Calculations on a neutral antimony-on-arsenic antisite (site 3 of 7) in Ga7AlAs7Sb (No. 160) (48-atom supercell) with M06-SX yield a calculated widest gap near the Fermi level of 0.667 eV and a calculated gap between filled and empty levels of 0.667 eV.

Calculations on Ba3CaF8 (No. 139) with RS-DDH yield a calculated widest gap near the Fermi level of 10.79 eV and a calculated gap between filled and empty levels of 10.79 eV.

With HLE17, we obtain for Hf2TiGeO8 (No. 10) a calculated widest gap near the Fermi level of 2.196 eV and a calculated gap between filled and empty levels of 2.196 eV.

With GW (G₀W₀@HSE06), we obtain for Na2CoSnO4 (No. 10) a calculated widest gap near the Fermi level of 3.464 eV and a calculated gap between filled and empty levels of 3.464 eV.

With BLYP, we obtain for lanthanum substituting for strontium (next to 1 Br, 2 Cl and 3 P) in Sr4P2ClBr (No. 10) (sublattice concentration 1/16) a calculated widest gap near the Fermi level of 1.448 eV and a calculated gap between filled and empty levels of 0.000 eV.

Calculations on Pb substituting for In (site 2 of 2) in RbScIn2Cl6 (R3) (1 in 6) with HISS yield a calculated widest gap near the Fermi level of 2.246 eV, a calculated gap between filled and empty levels of 1.925 eV, a net spin moment of the cell of 1 μB and a largest spin moment on one atom of 0.394 μB.

Calculations on Se substituting for Li in ferroelectric LiTaO3 (R3c) (1 in 8) with hybrid DFT (HSE06) (remark: doubtful) yield a calculated widest gap near the Fermi level of 1.781 eV. Measurements on undoped LiTaO3 (R3c) find a band gap of 4.7 eV.

Calculations on lead substituting for indium in InGa2AlP4 (No. 156) (sublattice concentration 1/4) with r²SCAN+SOC yield a calculated widest gap near the Fermi level of 0.549 eV and a calculated gap between filled and empty levels of 0.000 eV.

With DFT (PBEsol), we obtain for a neutral arsenic-on-chlorine antisite in Sr2AsCl (No. 166) (28-atom supercell) (remark: doubtful: the moment doesn't fit the electron count, so bands are partly filled on this k-mesh) a calculated widest gap near the Fermi level of 1.089 eV and a calculated gap between filled and empty levels of 0.000 eV.

With hybrid DFT (HSE06), we obtain for Fe substituting for Te in TeO2 (C2/c) (1 in 8) a calculated widest gap near the Fermi level of 1.369 eV, a calculated gap between filled and empty levels of 1.369 eV, a net spin moment of the cell of 4 μB and a largest spin moment on one atom of 3.562 μB. In experiments on undoped TeO2 (amorphous), the optical gap is 3.79 eV (UV optical absorption).

With r²SCAN+D3(BJ), we obtain for the neutral cesium vacancy in Cs2NbOCl5 (No. 107) (36-atom supercell) a calculated widest gap near the Fermi level of 2.520 eV and a calculated gap between filled and empty levels of 0.000 eV.

Calculations on scandium substituting for niobium in pyrochlore calcium pyroniobate (sublattice concentration 1/8) with RS-DDH (remark: doubtful: the moment doesn't fit the electron count, so bands are partly filled on this k-mesh) yield a calculated widest gap near the Fermi level of 3.391 eV, a calculated gap between filled and empty levels of 0.000 eV, a net spin moment of the cell of 1 μB and a largest spin moment on one atom of 0.455 μB. Experimentally, undoped Ca2Nb2O7 (phase not stated) has a band gap of 4.3 eV (powder).

Calculations on the neutral sodium vacancy in Na2CuAs (No. 63) (32-atom supercell) with hybrid DFT (HSE06) yield a calculated widest gap near the Fermi level of 1.212 eV and a calculated gap between filled and empty levels of 0.000 eV.

With N12-SX, we obtain for germanium substituting for magnesium in magnesium tetraboride (MgB4) (No. 62) (sublattice concentration 1/8) a calculated widest gap near the Fermi level of 0.305 eV and a calculated gap between filled and empty levels of 0.305 eV.

Calculations on a neutral Mg-on-Zn antisite (site 5 of 5) in MgZn7SSe7 (Cm) (32-atom cell) with hybrid DFT (HSE06) yield a calculated widest gap near the Fermi level of 2.802 eV and a calculated gap between filled and empty levels of 2.802 eV.

Calculations on ZrNH (No. 216) with rMGGAC yield a calculated widest gap near the Fermi level of 2.210 eV and a calculated gap between filled and empty levels of 2.210 eV.

Calculations on bismuth substituting for tellurium in K2HgTe2 (No. 72) (sublattice concentration 1/12) with hybrid DFT (HSE06) yield a calculated widest gap near the Fermi level of 0.930 eV, a calculated gap between filled and empty levels of 0.930 eV, a net spin moment of the cell of 1 μB and a largest spin moment on one atom of 0.398 μB.

Calculations on ZrSnS4 (No. 4) with GW (G₀W₀@r²SCAN) yield a calculated widest gap near the Fermi level of 1.558 eV and a calculated gap between filled and empty levels of 1.558 eV.

Calculations on the neutral vanadium vacancy in MgV2Cl6 (No. 12) (27-atom supercell) with r²SCAN+D3(BJ) (remark: not the ground state) yield a calculated widest gap near the Fermi level of 1.855 eV and a calculated gap between filled and empty levels of 0.158 eV.

With DFT (r2SCAN), we obtain for MgHgCdTe3 (P3m1) a calculated widest gap near the Fermi level of 0.675 eV and a calculated gap between filled and empty levels of 0.675 eV.

Calculations on mercury substituting for zinc in silver tetraiodozincate (Ag2ZnI4) (No. 31) (sublattice concentration 1/4) with GFN1-xTB (tight binding) yield a calculated widest gap near the Fermi level of 3.023 eV and a calculated gap between filled and empty levels of 3.023 eV.

With M08-HX, we obtain for In3Al3As4Sb2 (No. 8) a calculated widest gap near the Fermi level of 3.121 eV and a calculated gap between filled and empty levels of 3.121 eV.

With SG4, we obtain for a two-dimensional crystal of ScSiSe3 a calculated widest gap near the Fermi level of 1.104 eV and a calculated gap between filled and empty levels of 1.104 eV.

Calculations on the neutral germanium vacancy in natisite-type Na2TiGeO5 (36-atom supercell) with MGGAC (remark: doubtful) yield a calculated widest gap near the Fermi level of 2.154 eV.

Calculations on Pb2SSe (No. 6) with DFT (r2SCAN) yield a calculated widest gap near the Fermi level of 0.520 eV and a calculated gap between filled and empty levels of 0.520 eV. Measurements on PbS0.5Se0.5 (alloy, Fm-3m) find a band gap of 0.33 eV (300 K).

With HSE06+SOC, we obtain for a neutral chlorine-on-cobalt antisite in a sheet of cobalt(III) chloride (CoCl3) (32-atom supercell) a calculated widest gap near the Fermi level of 1.663 eV, a calculated gap between filled and empty levels of 1.432 eV, a net spin moment of the cell of 1.999 μB, a largest spin moment on one atom of 0.479 μB and a largest orbital moment on one atom, in size of 0.011 μB.

With GW (G₀W₀@r²SCAN), we obtain for Cd5ZnS2Se4 (No. 157) a calculated widest gap near the Fermi level of 1.665 eV and a calculated gap between filled and empty levels of 1.665 eV.

With HSE06+D3(BJ), we obtain for W3MoS3Se5 (No. 6) a calculated widest gap near the Fermi level of 1.388 eV and a calculated gap between filled and empty levels of 1.388 eV.

Calculations on sodium substituting for bismuth in paraguanajuatite (bismuth selenide) (sublattice concentration 1/14) with hybrid DFT (HSE06) yield a calculated widest gap near the Fermi level of 0.927 eV and a calculated gap between filled and empty levels of 0.000 eV. When undoped Bi2Se3 (trigonal layered, R-3m) is measured, the band gap is 0.2 eV (optical measurement).

Calculations on As substituting for Se (site 1 of 6) in Cs2ZnP2Se6 (P-1) (1 in 24) with hybrid DFT (HSE06) yield a calculated widest gap near the Fermi level of 1.363 eV, a net spin moment of the cell of 1 μB and a largest spin moment on one atom of 0.278 μB.

With DFT-LDA, we obtain for titanium substituting for magnesium in chalcopyrite magnesium silicon phosphide (No. 122) (sublattice concentration 1/8) (remark: doubtful) a calculated widest gap near the Fermi level of 0.984 eV. In the lab, undoped MgSiP2 (chalcopyrite, I-42d) shows a band gap of 2.34 eV (UV-vis-NIR transmittance).

Calculations on Cd substituting for Na in Na2Ti6O13 (C2/m) (1 in 4) with DFT-LDA yield a calculated widest gap near the Fermi level of 2.956 eV and a calculated gap between filled and empty levels of 0.000 eV. As measured, undoped Na2Ti6O13 (C2/m) has a band gap of 3.5 eV (powder).